Simulation summary

In the lab, unstrained SiO2 (P42/mnm) shows an optical gap of 8.75 eV (single crystal, 290 K, optical absorption threshold). We ran HSE06@PBE on α-cristobalite silica (P4$_{1}$2$_{1}$2) (+1.2% (001) biaxial strain) and found that its calculated E$_{g}$^dir is 7.265 eV. In the lab, unstrained GaAs (phase not stated) shows a band gap of 1.4 eV (n+ layer, rounded value). We ran hybrid DFT (HSE06) on gallium arsenide (GaAs) (Pa$\bar{3}$) (lattice fixed to that of InAs) and found that its calculated bandgap is 0.00 eV. We ran PET-OMat-S (machine-learned potential) on Co1 Li6 Sb2 (P$\bar{6}$2m) and found that its C44 is 6.37 GPa, its polycrystalline Poisson's ratio ν (Hill average) is 0.308, its longitudinal sound velocity v$_{l}$ (polycrystalline) is 3.810 km/s, its polycrystalline shear wave velocity is 2.008 km/s and its Debye temperature derived from elastic moduli is 255.3 K. We ran PET-OMat-S (machine-learned potential) on Pb3WO5BrCl (Cmcm) (-1% biaxial strain in the (010) plane) and found that its energy difference ΔE with respect to the unstrained lattice is 1.121 meV per atom and its average in-plane normal stress (+ tensile, − compressive) is -0.912 GPa.